C7H14N4O5S (P1): calculated and measured properties

### Volume
| source | value | notes |
|---|---|---|
| r2SCAN+rVV10 | 8.31 Å³/atom | calculated |
| expt. | 8.71 Å³/atom | 298 K, diffraction |